Calculated properties

Co5Pd intermetallic in Amm2; PET-OMat-S (machine-learned potential) (remark: without LO-TO splitting); highest zone-center phonon 280 cm-1
Ti3Mn3InBi in Amm2; PET-OMat-S (machine-learned potential); lowest optical phonon at the zone centre (negative if imaginary) 59.84 cm⁻¹
Mg14VGa in Amm2; PW91; magnetic moment 0.2 μB/atom
zirconium tantalum carbide ZrTaC2 in P4/mmm; DFT (r2SCAN); bulk modulus 283 GPa
CN4V4W in P3m1; DFT (LDA); volume 9 Å³/atom
columbite-type O2Sn; DFT (r2SCAN); volume 12 Å³/atom [measured: O2Sn (P42/mnm): volume = 11.91 Å³/atom (diffraction)]
ordered Ti0.5Zr0.5S2 in P3m1, uniaxially strained by +1.5% along [11-20], zero transverse strain; GLLB-SC (remark: doubtful); electron effective mass 1.04 m_e
BiPPbSn in R3m; PET-MAD-S 1.6+D3(BJ) (machine-learned potential); lowest optical phonon at the zone centre (negative if imaginary) 26.49 cm⁻¹